Co2Pd3Ni4 (C2/m) by PBEsol -> density of states within about 0.2 eV of the Fermi level 1.130 states/eV per atom, spin polarisation near the Fermi level -72.64 %, largest spin moment on one atom 1.864 μB
CSi$_{7}$ (P$\bar{4}$m2) by GFN1-xTB (tight binding) -> density of states within about 0.2 eV of the Fermi level 0.041 states/eV per atom, shear modulus (Hill average) 54.18 GPa, Young's modulus (Hill average) 139.1 GPa, elastic constant C11 192.0 GPa, elastic constant C12 54.96 GPa, elastic constant C13 78.92 GPa
GeOTe (P2$_{1}$/m) by rMS-RPBEl -> density of states within about 0.2 eV of the Fermi level 0.313 states/eV per atom
Fe$_{6}$CoSi (P4/mmm), +1% biaxial strain in the (110) plane by r²SCAN -> density of states within about 0.2 eV of the Fermi level 0.635 states/eV per atom, spin polarisation near the Fermi level -45.35 %, largest spin moment on one atom 2.566 μB
Heusler NbCo$_{2}$Al (Fm$\bar{3}$m), -1.5% uniaxial strain along [001] by vdW-DF2 -> density of states within about 0.2 eV of the Fermi level 0.300 states/eV per atom, mean Fermi velocity 3.453 10⁵ m/s, spin polarisation near the Fermi level 86.00 %, largest spin moment on one atom 1.016 μB, energy relative to the unstrained cell 1.689 meV/atom, uniaxial stress, positive in tension -2.550 GPa [observed: unstrained NbCo2Al (Fm-3m): ordered moment 0.67 μB (for Co)]
Ta2TiMoSi4 (Pmm2) by r²SCAN+SOC -> density of states within about 0.2 eV of the Fermi level 0.402 states/eV per atom
RbRh$_{3}$O$_{6}$ (C2/m) by LDA -> density of states within about 0.2 eV of the Fermi level 0.807 states/eV per atom
TaMoNiAl (F-43m), -0.75% uniaxial strain along [001] by TPSS -> density of states within about 0.2 eV of the Fermi level 0.467 states/eV per atom, mean Fermi velocity 2.285 10⁵ m/s, energy relative to the unstrained cell 0.539 meV/atom, uniaxial stress, positive in tension -1.500 GPa
NbTaInC (P-3m1) by r²SCAN+SOC -> density of states within about 0.2 eV of the Fermi level 0.418 states/eV per atom
La$_{2}$FeScSe$_{6}$ (Fm$\bar{3}$m), at 1 GPa by MS2 -> density of states within about 0.2 eV of the Fermi level 0.683 states/eV per atom, spin polarisation near the Fermi level -72.06 %, largest spin moment on one atom 0.665 μB
SbSe$_{2}$ (P6$_{3}$/mmc) by LDA -> density of states within about 0.2 eV of the Fermi level 0.571 states/eV per atom
ordered Nb$_{2}$In$_{0.5}$Al$_{0.5}$C (P$\bar{6}$m2), on the lattice of V4InAlC2 by PBEsol -> density of states within about 0.2 eV of the Fermi level 0.353 states/eV per atom